{"compound": "yttrium scandium indium nitride YScInN3", "space_group": "Imm2, orthorhombic", "system": "(010)-oriented surface, 9.4 Å thin film", "method": "PBEsol", "calculated min. direct gap [eV]": 1.379}
{"compound": "wurtzite ZnO", "space_group": "P63mc", "system": "(10-10) surface, 5.6 Å film", "lab value": "bulk ZnO (P63mc): band gap = 3.37 eV (300 K)", "method": "HSE06@PBE", "calculated min. direct gap [eV]": 3.020}
{"compound": "LaSi2TaO8", "space_group": "I-4m2, tetragonal", "method": "HSE06", "calculated min. direct gap [eV]": 4.788}
{"compound": "SrBiO2Br", "space_group": "Cmcm", "system": "(100) surface, 11.7 Å film", "method": "HSE06", "calculated min. direct gap [eV]": 2.718}
{"compound": "ordered Mg0.5Zn0.5O(11-20) surface", "space_group": "P3m1, trigonal", "system": "9.9 Å thin film", "lab value": "Mg0.5Zn0.5O (alloy, P63mc): band gap = 4.5 eV (film)", "method": "HSE06@PBE", "calculated min. direct gap [eV]": 3.752}
{"compound": "GeSi2N4(010) surface", "space_group": "P21/m, monoclinic", "system": "4.4 Å thin film", "method": "r2SCAN", "calculated min. direct gap [eV]": 0.982}
{"compound": "diamond cubic Si", "space_group": "Fd-3m", "system": "(111) surface, 9.4 Å film, hydrogen-capped", "lab value": "bulk Si (Fd-3m): smallest direct gap = 3.5 eV (approximate value)", "method": "HSEsol", "calculated min. direct gap [eV]": 2.546}
{"compound": "zinc germanium dinitride(11-20) surface", "space_group": "R3m, rhombohedral", "system": "9.7 Å thin film", "lab value": "bulk ZnGeN2 (orthorhombic, Pna21): band gap = 3.3 eV", "method": "r2SCANh", "calculated min. direct gap [eV]": 1.095}
{"compound": "ordered InSe0.5S0.5", "space_group": "P3m1, trigonal", "system": "ultrathin sheet, 1 layer thick", "method": "HSE06@PBE", "calculated min. direct gap [eV]": 2.534}
{"compound": "α-quartz silicon(IV) oxide(0001) surface", "system": "5.5 Å thin film", "lab value": "bulk SiO2 (P42/mnm): optical gap = 8.75 eV (single crystal, 290 K, optical absorption threshold)", "method": "HSE06@PBE", "calculated min. direct gap [eV]": 5.544}
{"compound": "CdZn4S4Se(11-20) surface", "space_group": "R3m, rhombohedral", "system": "3.9 Å thin film", "method": "PBE", "calculated min. direct gap [eV]": 2.625}
{"compound": "Ga2SeS", "space_group": "Pmn21", "system": "(100) surface, 5.6 Å film", "method": "GLLB-SC", "calculated min. direct gap [eV]": 1.208}
{"compound": "2H-SiC", "space_group": "P63mc", "lab value": "SiC (cubic, F-43m): smallest direct gap = 6.0 eV (300 K)", "method": "PBE", "calculated min. direct gap [eV]": 3.979}
{"compound": "diamond-cubic Ge", "space_group": "Fd-3m", "system": "(001) surface, 10.1 Å film, hydrogen-capped", "method": "HSE06", "calculated min. direct gap [eV]": 1.809}
{"compound": "ordered Ge0.4Si0.6(001) surface", "space_group": "C2/m, monoclinic", "system": "10.6-Å-thick slab passivated with hydrogen", "method": "HSE06@PBE", "calculated min. direct gap [eV]": 1.810}
{"compound": "HfZrS4", "space_group": "C2/m", "system": "sheet, 4 layers", "method": "HSE06@PBE", "calculated min. direct gap [eV]": 1.938}
{"compound": "Na3PS4", "system": "(001) film, about 14 Å thick (on the ordered crystal's own axes), with Te for the outermost S", "method": "HSE06@PBE", "calculated min. direct gap [eV]": 2.568}
{"compound": "GeSb2Se2Te2", "space_group": "R3m", "method": "HSE06", "calculated min. direct gap [eV]": 0.184}
{"compound": "CaAlAs", "space_group": "P3m1", "system": "(11-20) surface, 4.0 Å film", "method": "r2SCAN", "calculated min. direct gap [eV]": 0.923}
{"compound": "carbon(110) surface", "space_group": "Fd-3m, cubic", "system": "15.1-Å-thick slab passivated with hydrogen", "lab value": "bulk C (diamond, Fd-3m): smallest direct gap = 7.02 eV (single crystal, 295 K, type IIb, optical)", "method": "HSE06@PBE", "calculated min. direct gap [eV]": 2.721}
{"compound": "MgPbSSe(11-20) surface", "space_group": "R3m, rhombohedral", "system": "4.0 Å thin film", "method": "PBEsol", "calculated min. direct gap [eV]": 2.559}
{"compound": "plumbous bromide", "space_group": "Cmce, orthorhombic", "lab value": "PbBr2 (Pnma): band gap = 4.23 eV (from exciton spectrum)", "method": "HSE06@PBE", "calculated min. direct gap [eV]": 3.354}
{"compound": "rutile SnO2", "space_group": "P42/mnm", "system": "(001) surface, 9.6 Å film", "lab value": "bulk SnO2 (P42/mnm): band gap = 3.6 eV (300 K, optical)", "method": "PBE+D3", "calculated min. direct gap [eV]": 0.409}
{"compound": "tin silicide SnSi5", "space_group": "P3m1, trigonal", "method": "GLLB-SC", "calculated min. direct gap [eV]": 0.819}
{"compound": "ordered Cs0.5Na0.5F", "space_group": "R-3m, rhombohedral", "method": "PBE", "calculated min. direct gap [eV]": 5.478}
{"compound": "B2Te5", "space_group": "I4/m", "method": "HSE06", "calculated min. direct gap [eV]": 1.677}
{"compound": "h-ScN", "space_group": "P63/mmc", "system": "(11-20) surface, 5.5 Å film", "lab value": "bulk ScN (rock-salt, Fm-3m): smallest direct gap = 2.1 eV", "method": "HSE03", "calculated min. direct gap [eV]": 1.679}
{"compound": "rutile titanium(IV) oxide", "space_group": "P42/mnm, tetragonal", "lab value": "smallest direct gap = 3.2 eV (rutile)", "method": "PBEsol+U", "calculated min. direct gap [eV]": 2.093}
{"compound": "Hf2TiS3Se3", "space_group": "Cm, monoclinic", "system": "ultrathin sheet, 1 layer thick", "method": "HSEsol", "calculated min. direct gap [eV]": 1.011}
{"compound": "CdBiS2Br(010) surface", "space_group": "C2/m, monoclinic", "system": "6.0 Å thin film", "method": "PBEsol", "calculated min. direct gap [eV]": 0.982}
{"compound": "barium carbonate(001) surface", "space_group": "Pnma, orthorhombic", "system": "13.3 Å thin film", "method": "PBE+D3(BJ)", "calculated min. direct gap [eV]": 3.463}
{"compound": "GST225(010) surface", "space_group": "Cm, monoclinic", "system": "12.0 Å thin film", "lab value": "bulk Ge2Sb2Te5 (alloy, P-3m1): optical gap = 0.5 eV (optical absorption edge)", "method": "PBEsol", "calculated min. direct gap [eV]": 0.329}